Computed values

Cu2AlGaO4 (P-3m1) by GW (G0W0@PBEsol) -> calculated smallest direct gap 3.255 eV
Fe₃Pd (Pm3̄m) by SevenNet-l3i5 (machine-learned potential) (remark: not the ground state) -> atomic volume 13.0 Å³ per atom
rocksalt TaC (Fm3̄m) by r2SCAN meta-GGA -> atomic volume 11.1 Å³ per atom [experimental value: volume 11.04 Å³/atom (diffraction)]
LiMnRhO₄ (Imma) by GGA-PBEsol -> harmonic mean of the directional hole effective masses 1.457 m₀, highest spin magnetic moment among all atomic sites 2.447 μB
ZrNbCN (P4mm) by PET-OMAD-S (machine-learned potential) -> atomic volume 11.5 Å³ per atom
PdAuGe₂ (Pmn2₁) by PET-OMat-S (machine-learned potential) -> atomic volume 18.0 Å³ per atom
ordered InP₀.₂₅As₀.₂₅Sb₀.₅ (R3m) by PET-MAD-S 1.6 (machine-learned potential) -> atomic volume 30.8 Å³ per atom
In₂AuCl₃ (P3̄m1) by LDA (VWN) -> harmonic mean of the directional hole effective masses 0.546 m₀
Cd4ZnSe5 (Imm2) by GGA-PBE (remark: without LO-TO splitting) -> highest optical phonon frequency at Γ 197 1/cm
Hf3ZrO8 (P1), on the lattice of ZrTi3O8 by GGA-PBE -> average electron effective mass 1.39 m₀
EuZn2Ge2 (P4/nmm), +1.5% biaxial strain in the (110) plane by GGA-PBEsol -> highest spin magnetic moment among all atomic sites 6.552 μB, strain energy per atom 3.433 meV/atom, direction-averaged in-plane stress σip (positive for tension) 2.088 GPa
PbLa₂TiO₆ (R32), 6 GPa by DFT-LDA -> harmonic mean of the directional hole effective masses 1.957 m₀
theta-Al₂O₃ (C2/m), (001)-plane biaxial strain: +1% by GGA-PBE -> harmonic mean of the directional hole effective masses 4.591 m₀, strain energy per atom 2.245 meV/atom, direction-averaged in-plane stress σip (positive for tension) 3.886 GPa
NbW₃Si₈ (Cmmm) by DFT-LDA -> DOS within ~0.4 eV of EF 0.238 states/eV per atom
Ga2Al2N3As (Cm), +0.75% uniaxial strain along [001] by r2SCAN meta-GGA -> DOS within ~0.2 eV of EF 0.052 states/eV per atom
rocksalt PbTe by DFT-LDA -> Poisson's ratio νH in the Hill approximation 0.255, speed of sound (longitudinal, polycrystalline) 3.293 km s⁻¹, transverse acoustic velocity vT in polycrystalline form 1.888 km s⁻¹, Debye temperature from elastic wave velocities 195.4 K [experimental value: Poisson's ratio 0.26, longitudinal speed of sound 2900 m/s (NaCl type), transverse speed of sound 1610 m/s, or 1.61 km/s (rock-salt, ultrasonic), Debye temperature 129 K (from fit of thermal expansion V(T), neutron powder diffraction)]
Pb₆SeTe₅ (P2/m) by PET-MAD-S 1.6 (machine-learned potential) -> atomic volume 34.2 Å³ per atom
MnNiAl₄ (I4/mmm) by GGA-PBE -> atomic volume 15.4 Å³ per atom
Li₃Co₃MnO₈ (R3̄m) by r2SCAN meta-GGA -> magnetic moment 0.20 μ_B/atom
alpha-NaAlO₂ (R3̄m) by SevenNet-0 (machine-learned potential) (remark: without LO-TO splitting) -> highest optical phonon frequency at Γ 658 1/cm
Li₄CaCdSn₂ (R3̄m), at the lattice parameters of Li₄CaCdGe₂ by GGA-PBEsol -> DOS within ~0.2 eV of EF 0.192 states/eV per atom
BeCdZnSe3 (P3m1) by GGA-PBEsol -> E_form -0.60 eV/atom
cubic PbTiO₃, Pmmm initial structure by BLYP+U -> structural energy difference relative to the Pm3̄m form 0.00 meV/atom
TaV₂MoS₆ (R3) by r2SCAN meta-GGA (remark: doubtful) -> magnetic moment 0.30 μ_B/atom